r2SCAN run on Cs2GeSe3 (space group C2/m) finished: volume = 38.8 Å³ per atom
r2SCAN run on MnPdC (space group No. 160) finished: volume = 11.5 Å³ per atom
r2SCAN run on LiIrGe (space group Pnma) finished: volume = 15.8 Å³ per atom
r2SCAN+U run on Sr2FeGeO5 (space group Cc) finished: volume = 14.4 Å³ per atom
r2SCAN run on PaB2 (space group No. 191), ISPIN = 1 finished: volume = 12.0 Å³ per atom
HSE06 run on Zn2Hf3Ta2O13 (space group No. 1), ISPIN = 1 finished: volume = 11.1 Å³ per atom
r2SCAN run on cubic perovskite rubidium strontium fluoride finished: volume = 21.1 Å³ per atom
r2SCAN+rVV10 run on ZnMn4S5 (space group No. 160) finished: volume = 20.7 Å³ per atom
r2SCAN+D4 run on HI (hydrogen iodide) (space group No. 15) finished: volume = 29.3 Å³ per atom [experiment: volume = 28.91 Å³/atom (diffraction)]
r2SCAN run on MnCo2Pt2 (space group No. 12) finished: volume = 13.7 Å³ per atom
r2SCAN run on Sc4Fe2AlSi3 (space group No. 8) finished: volume = 17.0 Å³ per atom
PBE run on CH2O2 (space group No. 33) finished: volume = 12.5 Å³ per atom
r2SCANh run on rock-salt cobalt(II) oxide (space group No. 225) finished: volume = 9.5 Å³ per atom [experiment: volume = 9.71 Å³/atom (diffraction)]
r2SCAN+rVV10 run on Ba2MgMoO6 (space group No. 166) finished: volume = 13.6 Å³ per atom
r2SCAN run on MnCuZn2Sb2 (space group No. 115) finished: volume = 18.2 Å³ per atom
PBE run on Ti3Fe3Si2B (space group No. 189) finished: volume = 12.1 Å³ per atom
HSE06 run on SrCdO2 (space group No. 47) finished: volume = 14.9 Å³ per atom
r2SCAN+rVV10 run on CsCl2F (space group No. 123) finished: volume = 29.5 Å³ per atom
r2SCAN+rVV10 run on Sr2HgWO6 (space group No. 87) finished: volume = 13.9 Å³ per atom
r2SCAN+rVV10 run on CuNi4O5 (space group No. 63) finished: volume = 9.1 Å³ per atom
PBE run on Lu2Hf5O13 (space group No. 1) finished: volume = 11.9 Å³ per atom
r2SCAN run on Sr6NiZn2 (space group No. 87) finished: volume = 36.8 Å³ per atom
r2SCAN+U run on Cs3CoFeO5 (space group No. 63) finished: volume = 21.1 Å³ per atom
BEEF-vdW run on Fe(OH)2F (space group C2) finished: volume = 9.5 Å³ per atom
r2SCAN run on RaMgAcTaO6 (space group No. 166) finished: volume = 13.6 Å³ per atom
PBE run on V3B2O8 (space group No. 160) finished: volume = 8.4 Å³ per atom
r2SCAN run on Li2EuAs2 (space group No. 139) finished: volume = 19.6 Å³ per atom
r2SCAN run on ZrIr3B2 (space group No. 191) finished: volume = 12.9 Å³ per atom
r2SCAN run on Zr6CoSn2 (space group No. 189) finished: volume = 21.4 Å³ per atom
PBE run on Mg4RhAu (space group No. 140) finished: volume = 19.8 Å³ per atom
r2SCAN+rVV10 run on GaTaCl6 (space group No. 146) finished: volume = 27.2 Å³ per atom
r2SCAN+rVV10 run on Cs2SrCaBi2 (space group No. 49) finished: volume = 46.8 Å³ per atom